DFT results

* Hf2Sn [P63/mmc]: HSE volume 21.4 Å³/atom
* NiTlS [C2/m]: r²SCAN volume 21.1 Å³/atom
* β-CoGa, pressure: 20 GPa: CHGNet 0.3.0 (machine-learned potential) volume 11.0 Å³/atom [experiment: CoGa (Pm-3m) at ambient pressure: volume 11.92 Å³/atom (diffraction)]
* C₂₈H₁₆N₂ [C2/c], pressure: 3 GPa: HSE06+D3 volume 8.8 Å³/atom [experiment: C28H16N2 (C2/c) at ambient pressure: volume 10.38 Å³/atom (190 K, diffraction)]
* Ti₃Nb₂V₂N₇ [R3m], pressure: 10 GPa: r²SCAN volume 9.3 Å³/atom
* nickel titanium trioxide (NiTiO₃) [R-3], ordering with R-3 symmetry, 62% of pairs unlike: r²SCAN (remark: not the ground state) volume 10.2 Å³/atom
* Os₂PO₅ [I4₁/amd], -2% axial strain in the [001] direction: r²SCAN volume 11.6 Å³/atom
* Sc4RhCu2In [R-3m]: r²SCAN volume 18.3 Å³/atom
* Lu₂ZnGe₂ [Immm]: HSE volume 20.2 Å³/atom
* Ga₃Al₂P₄Sb [Imm2], under biaxial strain of +4.5% in the (001) plane: GGA-PBEsol volume 22.7 Å³/atom
* ScIn3S6 [R32], R32 order with 50% unlike pairs: GGA-PBEsol volume 21.7 Å³/atom
* Sr₂CdGeN [P2₁/m]: PET-OMat-S (machine-learned potential) volume 25.7 Å³/atom
* Te₂SeSO₈ [Cm], -0.8% axial strain in the [100] direction: r²SCAN volume 15.1 Å³/atom
* Au3Bi [I4/mmm]: HSE volume 20.4 Å³/atom
* V₆CrMn [Cmmm], pressure: 5 GPa: r²SCAN volume 12.3 Å³/atom
* Co₄NiCu [P-6]: EAM (force field) volume 11.2 Å³/atom